{"compound": "NaTl2Sn", "space_group": "P4/mmm", "method": "DFT (r2SCAN)", "mass density [g cm⁻³]": 8.39, "formation energy with respect to competing phases [meV atom⁻¹]": 58, "cohesive energy (E_coh) [eV/atom]": 2.20, "electronic density of states at the Fermi level N(E_F) [per eV per atom]": 0.37}
{"compound": "tetragonal SrZnSb2", "space_group": "#129", "method": "r2SCAN+rVV10", "V/N [Å³/atom]": 27, "experiment": "SrZnSb2 (Pnma): volume = 28.08 Å³/atom (diffraction)"}
{"compound": "cubic TaRu3C", "space_group": "#221", "system": "wavelength: 633, thickness: 10", "method": "DFT-PBEsol", "smallest principal plasma frequency ħω_p [eV]": 4.27, "second-highest principal plasma energy divided by the highest": 1, "optical reflectance for 633 nm light [%]": 57, "negative of the ratio of the real to the imaginary part of the permittivity at 633 nm": 0.00, "L* colour parameter": 82, "a* (CIE 1976 L*a*b*)": -2}
{"compound": "tetragonal rubidium tetraperoxoniobate", "space_group": "#121", "method": "DFT (r2SCAN)", "V/N [Å³/atom]": 17}
{"compound": "rhombohedral LiSnBr3", "space_group": "#161", "method": "PBEsol, of the electrons alone, at long wavelengths", "index of refraction (n)": 2.227, "birefringence δ": 0.031}
{"compound": "triclinic zinc molybdate", "method": "DFT (r2SCAN)", "V/N [Å³/atom]": 14, "experiment": "volume = 14.27 Å³/atom (diffraction)"}
{"compound": "orthorhombic Tl3In2F7", "space_group": "#38", "method": "DFT (r2SCAN)", "total magnetic moment per atom [μB/atom]": 0.0}
{"compound": "tetragonal Ta2BeGe2", "space_group": "#127", "method": "DFT-PBEsol", "mass density [g cm⁻³]": 11.31, "electronic density of states at the Fermi level N(E_F) [per eV per atom]": 0.49}
{"compound": "Hg3SnF6", "space_group": "Pa-3", "method": "DFT (r2SCAN)", "V/N [Å³/atom]": 20}
{"compound": "cubic ammonium chloride", "space_group": "#215", "method": "DFT (r2SCAN)", "calculated bandgap [eV]": 5.7}
{"compound": "KTl2", "space_group": "Fd-3m", "system": "compare: structure", "method": "LDA against the same structure", "E − E_ref (LDA, ref: lower-energy structure in the trial report) [meV atom⁻¹]": 49}
{"compound": "tetragonal LiSr2PdH5", "space_group": "#99", "method": "DFT (r2SCAN)", "heat of formation [eV/atom]": -0.6}